At the optPBE-vdW level, the (101) surface of CaTaIr (P4/nmm) (15.0 Å film) shows a theoretical bandgap of 0.00 eV.
According to HSE06, Cs4CuAgNb2S8 (F222) has a theoretical bandgap of 3.06 eV.
According to LDA, Li3Hg2In3Se3S5 (P1) has a theoretical bandgap of 1.05 eV.
At the LDA level, the (0 1 0) facet of indium gallium aluminum nitride (InGaAl2N4) (C2/m, no. 12) (4.5 Å thin film) shows a theoretical bandgap of 0.00 eV.
At the r2SCAN level, the (11-20) CSV2 surface (R-3m, no. 166) (4.6 Å thin film) shows a theoretical bandgap of 0.00 eV.
At the HSE06 level, the (1 0 0) facet of Hf-Ti-Cu compound HfTiCu3 (P4/nmm, no. 129) (6.3 Å thin film) shows a theoretical bandgap of 0.00 eV.
According to HSE06, the (0001) surface of Ni3Sn-type La3Al (P63/mmc) (5.4 Å film) has a theoretical bandgap of 0.00 eV. When bulk La3Al (P63/mmc) is measured, the band gap is 0 eV (a metal, no gap).
According to HSE06, sodium aluminum fluoride (NaAlF4) (Cmcm, no. 63) has a theoretical bandgap of 9.21 eV.
At the r2SCAN level, the (1 1 0) facet of cesium potassium hydride (CsK4H5) (C2/m, no. 12) (11.5 Å thin film) shows a theoretical bandgap of 2.75 eV.
According to MVS, the (1 0 1) facet of Sr-Rh-Ga compound SrRhGa (P4/nmm, no. 129) (11.2 Å thin film) has a theoretical bandgap of 0.00 eV.
At the HISS level, hafnium selenide (Hf3Se4) (C2/m, no. 12) shows a theoretical bandgap of 0.00 eV.
According to r2SCAN+rVV10, the (0 1 0) facet of Zr-Co-Al compound Zr2Co2Al (Immm, no. 71) (7.8 Å thin film) has a theoretical bandgap of 0.00 eV.